According to MACE-MPA-0 (machine-learned potential), Nb4CoPtAl6 (space group P-3m1) has a cell volume per atom of 15.5 A^3/atom. At the r²SCAN level, calcium copper iron germanide (CaCuFeGe2) (space group #119) (remark: not the ground state; doubtful) shows a cell volume per atom of 17.4 A^3/atom. According to TPSS, O3-NaScO2 (space group #166) has a cell volume per atom of 11.9 A^3/atom. In experiments on it, the volume is 11.77 Å³/atom (diffraction). According to r²SCAN, ordered Zn0.2Cd0.2Hg0.6S0.4Te0.6 (space group #6) (+0.5% biaxial strain in the (001) plane) has a cell volume per atom of 30.2 A^3/atom. According to PET-OMAD-S (machine-learned potential), ordered Cd0.5Mg0.5S0.5Te0.5 (space group #119) has a cell volume per atom of 22.7 A^3/atom. At the HSE03 level, intermetallic Ni5Co2Sn (space group #139) (remark: doubtful) shows a cell volume per atom of 12.0 A^3/atom. At the r2SCAN+SOC level, V2GaC MAX phase shows a cell volume per atom of 11.8 A^3/atom. At the r²SCAN level, Pt7Mn4 (space group P-1) (remark: not the ground state) shows a cell volume per atom of 15.1 A^3/atom. At the PET-OMat-S (machine-learned potential) level, Ba2InBi5 (space group I4mm) (-1.2% uniaxial strain along [110]) shows a cell volume per atom of 34.8 A^3/atom. At the r2SCAN+D3(BJ) level, F (space group #64) (remark: doubtful) shows a cell volume per atom of 12.8 A^3/atom. According to PBEsol, strontium mercury phosphide (SrHg5P4) (space group #164) has a cell volume per atom of 22.6 A^3/atom. According to PET-OMat-S (machine-learned potential), intermetallic Ti6CoZn (space group #139) has a cell volume per atom of 15.8 A^3/atom. According to HSEsol, cesium nickel fluoride (Cs2NiF4) (space group #139) has a cell volume per atom of 17.9 A^3/atom. At the r²SCAN level, intermetallic TiCoNi2 (space group #123) shows a cell volume per atom of 11.4 A^3/atom. According to PET-OMat-S (machine-learned potential), Zr4NiPdGe2Si2 (space group Cm) has a cell volume per atom of 17.1 A^3/atom. According to r2SCAN+D3(BJ), beta-V2O5 has a cell volume per atom of 11.2 A^3/atom. In the lab, V2O5 (Pmmn) shows a volume of 12.80 Å³/atom (292 K, diffraction). At the MACE-MPA-0 (machine-learned potential) level, Ni3Mo2Al (space group P4/mmm) shows a cell volume per atom of 12.7 A^3/atom. According to r2SCAN+D3(BJ), C26H12Br4FeO2S12 (space group #15) (+1% biaxial strain in the (001) plane) has a cell volume per atom of 15.1 A^3/atom. When unstrained C26H12Br4FeO2S12 (C2/c) is measured, the volume is 15.47 Å³/atom (296 K, diffraction). According to PBEsol, lead zinc sulfide (Pb3ZnS4) (space group #166) has a cell volume per atom of 23.0 A^3/atom. At the PBEsol level, scandium niobium antimonide (Sc2NbSb) (space group #40) shows a cell volume per atom of 20.1 A^3/atom. According to r²SCAN, CdO (space group Fm-3m) (+1.5% uniaxial strain along [001]) has a cell volume per atom of 13.3 A^3/atom. When unstrained CdO (Fm-3m) is measured, the volume is 12.94 Å³/atom (diffraction). According to r²SCAN, hafnium niobium fluoride (HfNbF6) (space group #225) (-1% biaxial strain in the (111) plane) has a cell volume per atom of 17.8 A^3/atom. According to HSE06+D3(BJ), O5 Sc2 Se1 (space group #39) has a cell volume per atom of 12.0 A^3/atom. At the r²SCAN level, Cd5Hg2Te7 (space group R3m) shows a cell volume per atom of 35.4 A^3/atom. According to r²SCAN, scandium sulfide (Sc2S) (space group #186) (at 1 GPa) has a cell volume per atom of 20.5 A^3/atom. According to r²SCAN, MgVO3 (space group Cmcm) (-2% biaxial strain in the (010) plane) has a cell volume per atom of 13.5 A^3/atom. Measurements on unstrained MgVO3 (Cmmm) find a volume of 13.88 Å³/atom (diffraction). At the MACE-MPA-0 (machine-learned potential) level, intermetallic MnGa6 (space group #63) shows a cell volume per atom of 16.6 A^3/atom. According to r²SCAN, intermetallic Y2Zn2In (space group #127) has a cell volume per atom of 22.7 A^3/atom. At the SevenNet-l3i5+D3(BJ) (machine-learned potential) level, ordered HfSi0.5Ge0.5O4 (space group #119) shows a cell volume per atom of 11.3 A^3/atom. According to PET-OMat-S (machine-learned potential), barium titanium phosphide (BaTiP2) (space group #166) has a cell volume per atom of 23.0 A^3/atom. According to rev-vdW-DF2, Ga1 Sb1 Se2 Te1 (space group #8) has a cell volume per atom of 28.6 A^3/atom. According to PBEsol, As3 Ge1 In1 Zn1 (space group #8) (+3% biaxial strain in the (001) plane) has a cell volume per atom of 25.1 A^3/atom.